Cd_Al (site 1 of 2) in Al4GaSb5 [Cm] (1/12 substitution) was studied in GGA-PBEsol (remark: doubtful), where its ΔE_sub equals 0.62 eV.

Within WC, the (110) surface plane of GeSiO4 [C222_1] (5.0 Å thick) (remark: doubtful: it includes the strain energy of another functional's geometry) is found to have a surface energy of 0.60 J m-2.

Within HSE06@PBE, the (11-20) surface plane of 4H-ZnS [P6_3mc] (5.8 Å thick) is found to have a conduction band minimum below the vacuum level of 3.27 eV. As measured, ZnS (cubic, F-43m) has an electron affinity of 3.9 eV (298 K).

Within r²SCAN, the (10-10) surface plane of Zn3CdMg2O6 [P31m] (14.9 Å thick) is found to have a surface energy of 1.29 J m-2.

A sheet of SnMoS4 [Cm] (2 layers) was studied in PBE+D3(BJ), where its work function Φ equals 5.87 eV.

Within TPSS, Li_i^× in zinc blende SiGe (54-atom supercell, Si-rich conditions) (remark: doubtful: it includes the strain energy of another functional's geometry) is found to have an energy of formation of 0.38 eV.

The (100) surface plane of PtIrGe2 [Pmn2_1] (3.7 Å thick) was studied in MACE-MPA-0 (machine-learned potential), where its surface energy equals 0.88 J m-2.

Within PET-MAD-S 1.6 (machine-learned potential), GeBiSbTe4 [R3m] (remark: doubtful: it includes the strain energy of another functional's geometry) is found to have a formation energy from the elements of -0.15 eV atom⁻¹.

V_N^× (site 2 of 4) in InSc6N7 [C2/m] (28-atom supercell, referenced to the pure elements) was studied in r²SCAN (remark: doubtful: it includes the strain energy of another functional's geometry), where its energy of formation equals 2.81 eV.

Within GGA-PBEsol, K4Br3Cl [Im-3m] is found to have an average volume per atom of 29.4 Å^3/atom.

Within GGA-PBEsol, the (11-20) surface of β-MoB2 [R-3m] (4.5 Å film) (remark: doubtful: it includes the strain energy of another functional's geometry) is found to have a surface energy of 3.46 J m-2.

GaAl3As4 [P-43m] was studied in r²SCAN (remark: doubtful: it includes the strain energy of another functional's geometry), where its energy of mixing ΔE_mix (reference states: AlAs and GaAs, both in space group F-43m) equals 2.515 meV/atom.

Within MACE-MPA-0 (machine-learned potential), Sb_As^× in Al3As2Sb [Imm2] (30-atom supercell, referenced to the pure elements) is found to have an energy of formation of 0.77 eV.

Na4RbCsB2O6 [Pmm2] was studied in GGA-PBE, where its G_Hill equals 20.64 GPa, its Young's modulus (Voigt–Reuss–Hill average) equals 53.89 GPa, its highest Gamma-point phonon wavenumber of the calculated cell equals 1189 cm-1, its energy of mixing ΔE_mix (reference states: CsNa2BO3 and RbNa2BO3, both in space group Pmmn) equals 1.406 meV/atom, its ν_VRH equals 0.306 and its longitudinal sound speed in the polycrystalline material equals 4.619 km s⁻¹.

Within GGA-PBE, the (10-10) surface of TlBiTe2 [R-3m] (7.9 Å film) (remark: doubtful: the gap is so narrow that the bands may be crossed or inverted) is found to have a computed bandgap of 0.11 eV.

Cd_Ga (site 1 of 2) in Al3GaN4 [Cm] (1/4 substitution) was studied in r²SCAN, where its net μ_spin per cell equals 0.999 Bohr magnetons and its largest on-site spin moment equals 0.235 Bohr magnetons.

Within PBE+D3(BJ), a sheet of rhombohedral Sb2Se3 [R-3m] (2 layers) is found to have a conduction band minimum below the vacuum level of 4.88 eV. When Sb2Se3 (Pnma) is measured, the electron affinity is 4.15 eV.

An isolated sheet of SnCuO2 [P4mm] (1 ML) was studied in PBE+D3 (remark: doubtful: it includes the strain energy of another functional's geometry), where its formation energy from the elements equals -0.76 eV atom⁻¹.

Within GGA-PBE, a neutral Sb vacancy (site 2 of 4) in Sb4SeTe5 [P1] (30-atom cell, from the pure elements) is found to have an energy of formation of 1.53 eV.

Within GGA-PBEsol, Mo_Ta in NbTaLi2O6 [R3] (1/4 substitution) is found to have a ΔE_sub of 3.77 eV.

Within GGA-PBE, the (001) surface plane of C54 TiSi2 (10.6 Å thick) is found to have a work function Φ of 3.68 eV. Measurements on TiSi2 (Fddd) find a work function of 4.1 eV.

Within GGA-PBE, the (100) surface plane of Ni4Fe [C2/m] (10.8 Å thick) is found to have an electronic density of states near the Fermi level (within about 0.2 eV) of 1.341 states/eV per atom, a near-EF spin polarization of -75.61 % and a largest on-site spin moment of 2.817 Bohr magnetons.

Within GGA-PBEsol, the (11-20) surface plane of ferroelectric NbLiO3 [R3c] (5.2 Å thick) is found to have a conduction band minimum below the vacuum level of 3.50 eV. Experimentally, NbLiO3 (R3c) has an electron affinity of 1.5 eV.

V_Pd^× in Pd (27-atom host supercell) was studied in GGA-PBEsol (remark: doubtful), where its electronic density of states near the Fermi level (within about 0.4 eV) equals 1.572 states/eV per atom.

Within r²SCAN, Se_S^× (site 1 of 3) in a sheet of Sn2S3Se (36-atom host supercell) is found to have a thickness t measured between outermost atomic centres of 3.263 angstrom, an average outward displacement of the defect's nearest neighbors of 0.006 angstrom and a max. displacement of host atoms of 0.033 angstrom.

Sr_Na in Li2NaF3 [P2_1/m] (1/4 substitution) was studied in GGA-PBEsol, where its doped-site bond distance d_avg, averaged over the 6 nearest neighbours equals 2.390 angstrom and its change in average atomic volume equals 20.05 %.

orthorhombic NiGe [Pnma] was studied in DFT-LDA, where its average volume per atom equals 12.8 Å^3/atom. Measurements on NiGe (Pnma) find a volume of 13.40 Å³/atom (diffraction).

Hf5Ga3 [P63/mcm] was studied in r²SCAN, where its electronic density of states near the Fermi level (within about 0.4 eV) equals 0.632 states/eV per atom.

Pb substituting for In in InGaSe2 [P-6m2] (1 in 8) was studied in PBE+D3(BJ) (remark: doubtful: the moment doesn't fit the electron count, so bands are partly filled on this k-mesh), where its net μ_spin per cell equals 0.723 Bohr magnetons and its largest on-site spin moment equals 0.071 Bohr magnetons.

SnTiGe2O8 [Cmmm] was studied in GGA-PBE, where its computed largest gap near EF equals 1.753 eV and its computed energy separation between the highest filled and lowest empty states equals 1.753 eV.

A sheet of Sn2Ge2SSe3 [Pm] (1 layer) was studied in HSE, where its computed direct band gap equals 1.603 eV.

Within MEAM (force field), Fe3Mn2 [Fmmm] is found to have a lowest zone-center optical phonon frequency (negative if imaginary) of 67.75 cm-1.